First-principles data

DFT-r2SCAN predicts that the (101) facet of W2Mo3Si3 (tungsten molybdenum silicide) (Ibam) has an E_vac − EF of 4.51 eV.
r2SCAN+rVV10 predicts that a (130)-oriented Sb2 Sc7 Te2 surface (Imm2) has an E_surf of 1.01 J/m2.
DFT-r2SCAN gives SmMnSbO (P4/nmm) an incompressibility of 70 GPa.
DFT-r2SCAN predicts that the (011) facet of Ca2Rh3Si5 (calcium rhodium silicide) (Ibam) has an E_surf of 1.37 J/m2.
DFT-r2SCAN predicts that intermetallic NaMgAu5 (I-4m2) has a modulus of elasticity in shear of 31 GPa and an elastic modulus (E) of 83 GPa.
r2SCAN+rVV10 predicts that a neutral V(Cl) center in La4AuCl3 (lanthanum gold chloride) (R-3m) (Cl-rich chemical potentials) has an E_f of 3.72 eV.
r2SCAN+rVV10 predicts that Ga2 S1 Te1 (P-6m2) has a modulus of elasticity in shear of 20 GPa and an elastic modulus (E) of 48 GPa.
r2SCAN+U predicts that Li4 Mn3 Ni3 O16 W2 (Cm) has a computed smallest valence-to-conduction band separation at the same k-point of 1.51 eV.
r2SCAN+rVV10 gives Cu2 S1 Se2 Sn1 (Cmc21) a V/N of 21.8 Å³/atom.
DFT-r2SCAN gives Ba4ZnO (barium zinc oxide) (Cmcm) an incompressibility of 13 GPa.
DFT-PBEsol predicts that BiInTe2 (bismuth indium telluride) (R3m) has a magnetization M of 0.00 Bohr magnetons per atom.
RPBE predicts that a (11-2)-oriented intermetallic Ni3Pt7 surface (C2/m) (remark: on (11−2), next to Ni and Pt) has a RPBE energy barrier for N2 dissociation from the molecularly adsorbed state of 2.74 eV, a dissociative adsorption barrier of gas-phase N2 (RPBE) of 2.66 eV, a dissociative chemisorption energy of N2 with fragments on neighbouring sites at the RPBE level of 1.06 eV and a RPBE transition-state energy for N2 dissociation of 2.662 eV.
DFT-r2SCAN gives Ba3InAs3 (barium indium arsenide) (Pnma) a V/N of 34.0 Å³/atom. Measurements on it find a volume of 32.86 Å³/atom (diffraction).
DFT-r2SCAN predicts that B2 Ba2 Mg1 O6 (R-3m) has a modulus of elasticity in shear of 27 GPa and an elastic modulus (E) of 74 GPa.
r2SCAN+rVV10 gives SnV2O7 (Pa-3) a modulus of elasticity in shear of 29 GPa and an elastic modulus (E) of 75 GPa.
r2SCAN+rVV10 gives the (10-10) facet of SrMo3Te3 (strontium molybdenum telluride) (P63/m) an E_vac − EF of 3.07 eV.
DFT-r2SCAN gives Mg2ZnS3 (magnesium zinc sulfide) (Cc) a formation enthalpy of -1.42 eV atom⁻¹.
derived from HSE06, and from the study of doping limits (r2SCAN, against HSE06's band edges) gives Al1 Cu1 S1 Se1 (Cc) a width of the Fermi-level window between the doping limits of 1.57 eV.
the study of doping limits (r2SCAN+rVV10, against HSE06's band edges) predicts that olivine-type Er2ZnS4 has an n-type doping limit below the CBM of 0.38 eV and a p-type doping limit above the VBM of 0.42 eV.
QSGW with the vertex gives SrCa4O5 (C2/m) an Eg (QSGW with vertex corrections) of 7.53 eV and a minimum direct band gap from QSGW with vertex corrections of 7.87 eV.
DFT-r2SCAN predicts that EuGd2BeO5 (europium gadolinium beryllium oxide) (P21/c) has a V/N of 12.0 Å³/atom. In the lab, EuGd2BeO5 (P21/c) shows a volume of 12.01 Å³/atom (diffraction).
DFT-r2SCAN predicts that intermetallic YNi2Al3 (P6/mmm) has a V/N of 15.7 Å³/atom.
DFT-r2SCAN predicts that γ-Ni2SiO4 has a formation enthalpy of -1.96 eV atom⁻¹. As measured, it has a formation enthalpy of -1390 kJ/mol, or -2.058 eV/atom (powder, 298.15 K).
DFT-r2SCAN predicts that AgZnInTe3 (silver zinc indium telluride) (C2221) has a magnetization M of 0.00 Bohr magnetons per atom.
DFT-r2SCAN gives the (110) facet of Nb4GaB (niobium gallium boride) (P4/mcc) an E_vac − EF of 3.85 eV.
DFT-r2SCAN predicts that the (211) facet of Ba2ZrSnO6 (barium zirconium tin oxide) (Fm-3m) has an E_surf of 1.46 J/m2.
the study of a defect (r2SCAN, against HSE06's band edges) predicts that an Al(i) center in Cu2 Hg1 S2 Si1 Te2 (C2) has a formation energy of the defect with the Fermi level at mid-gap, under growth conditions that favour it of 3.10 eV and an interstitial formation energy at mid-gap (elemental reference) of 1.24 eV.
DFT-r2SCAN predicts that Ti4WC5 (titanium tungsten carbide) (R-3m) has a magnetization M of 0.00 Bohr magnetons per atom.
r2SCAN+rVV10 predicts that Ge1 In2 Te1 (R-3m) has a density ρ of 6.03 g/cm3, an energy relative to competing phases of 141 meV/atom, a cohesive energy of the solid of 3.04 eV atom⁻¹ and an electronic density of states at the Fermi level N(EF) of 0.31 per eV per atom.
DFT-HSE06 predicts that AgCd2AlSe4 (silver cadmium aluminum selenide) (I-42m) has a computed smallest valence-to-conduction band separation at the same k-point of 1.86 eV and a computed energy gap including spin-orbit interaction of 1.79 eV.
DFT-r2SCAN gives CaNi3P2 (C2/m) an incompressibility of 140 GPa.
DFT-r2SCAN predicts that a (100)-oriented B4 Se7 Sr1 surface (Pmn21) has an E_surf of 0.48 J/m2.